D019 MoCo3 [P63/mmc, No. 194], bismuth on the cobalt site (Bi_Co), 1-in-18 replacement / r2SCAN (remark: doubtful) / density of states within about 0.4 eV of the Fermi level: 0.812 states/eV per atom / spin polarisation near the Fermi level: 8.74 % / net spin moment of the cell: 10.27 μB / largest spin moment on one atom: 1.185 μB
CaMg2La [Fm-3m, No. 225], neutral calcium vacancy (V_Ca), 32-atom supercell, elemental reference states / PBEsol / defect formation energy: 1.86 eV
Ag2AuIn [P3m1, No. 156], (11-20)-oriented surface, 4.5 Å thick / PBEsol (remark: doubtful) / density of states within about 0.2 eV of the Fermi level: 0.470 states/eV per atom
Sc2Sb, (101)-oriented slab, thickness ≈ 7 Å / r2SCAN / density of states within about 0.2 eV of the Fermi level: 1.059 states/eV per atom
Cd3SSe2 [P63mc, No. 186], neutral native cadmium interstitial (Cd_i), 48-atom supercell / mTASK / net spin moment of the cell: 0.012 μB / largest spin moment on one atom: 0.001 μB
CuAlSnSe4 [Imma, No. 74], cadmium on the copper site (Cd_Cu), 1-in-4 replacement / HSE06 / theoretical widest gap near the Fermi level: 0.557 eV / theoretical gap between filled and empty levels: 0.000 eV [measured: undoped CuAlSnSe4 (tetragonal): band gap = 1.9 eV]
CuGa2AsSe2 [Cmc21, No. 36], (010)-oriented surface, 10.3 Å thick / r2SCAN / ionization potential: 5.01 eV
Ca2MgRh3, (10-10) film, about 10 Å thick (on the ordered crystal's own axes), with La for the outermost Ca / HSE06 / theoretical band gap: 0.00 eV
Sb8Te3 [C2/m, No. 12], sulfur on the tellurium site (S_Te) (6-fold site), 1-in-9 replacement / rVV10 / substitution energy: -0.23 eV
Ti6NiAs2, (10-10)-oriented slab, roughly 12 angstroms thick, using the ordered phase's crystallographic axes / PBEsol / lattice constant a: 3.317 Å / lattice constant b: 6.892 Å / mean distance to the nearest neighbour: 2.512 Å / height between the outermost atoms: 10.35 Å
Na2LaSbTe3S [Pm, No. 6] / r2SCAN / density: 4.749 g/cm³ / mean distance to the nearest neighbour: 2.934 Å / lattice constant a: 7.800 Å / lattice constant b: 4.384 Å / lattice constant c: 7.879 Å / β of the conventional cell: 110.5 °
Ir4Sb4SeS3 [R3, No. 146] / HSE06 / volume: 18.7 Å³ per atom
MnTa2F12 [P-1, No. 2] / HSE06 (remark: doubtful) / mean electron mass: 4.32 electron masses
AuCu [R-3m, No. 166], cadmium on the gold site (Cd_Au), 1-in-16 replacement / optPBE-vdW (remark: doubtful: it includes the strain energy of another functional's geometry) / substitution energy: -0.03 eV
Rh5SiGe2 [Pmc21, No. 26] / MACE-MPA-0 (machine-learned potential) / volume: 14.1 Å³ per atom
K2S2O5 [P21/m, No. 11], (010)-oriented surface, 9.2 Å thick / SevenNet-l3i5 (machine-learned potential) / surface energy: 0.28 J/m²
La3NiIn5 [P31m, No. 157], tin on the indium site (Sn_In) (9-fold site), 1-in-15 replacement / SG4 / density of states within about 0.4 eV of the Fermi level: 0.598 states/eV per atom
zinc-blende GaAs [F-43m], Ti substituting for Ga, 1 in 16 / LDA (remark: doubtful: it includes the strain energy of another functional's geometry) / substitution energy: 0.87 eV
ordered ZrSe0.75Te1.25 [Pm, No. 6] / r2SCAN+D3(BJ) / volume: 29.0 Å³ per atom
Cu2Al2Se3Te [C2, No. 5] / PBEsol (remark: doubtful) / mean electronic relative permittivity: 8.958 / long-wavelength refractive index (mean over directions): 2.993
brannerite-type ZnV2O6 / r2SCAN / lattice constant a: 9.261 Å / lattice constant b: 3.495 Å / density: 4.431 g/cm³ / mean distance to the nearest neighbour: 1.746 Å / β of the conventional cell: 112.0 ° / mean distance from V to its 4 nearest neighbours: 1.761 Å [measured: a = 9.265, b = 3.524, c = 6.589 Å (monoclinic ambient phase, 300 K, powder XRD, on the paper's own axes); ZnV2O6 (C2): density = 4.38 g/cm³ (single crystal, X-ray density)]
SnSi3CGe3 [Amm2, No. 38], (010)-oriented surface, 20.6 Å thick / r2SCAN (remark: doubtful: the cells may differ in a second way, such as a distortion that only some of them made, so their differences needn't come from the stated change) / density of states within about 0.2 eV of the Fermi level: 0.228 states/eV per atom
Nb4VIr5 [P4/mmm, No. 123], (110)-oriented surface, 6.0 Å thick / HSE06 / work function: 4.56 eV
VIr2Zn [P4/mmm, No. 123] / r2SCAN / density of states within about 0.4 eV of the Fermi level: 0.689 states/eV per atom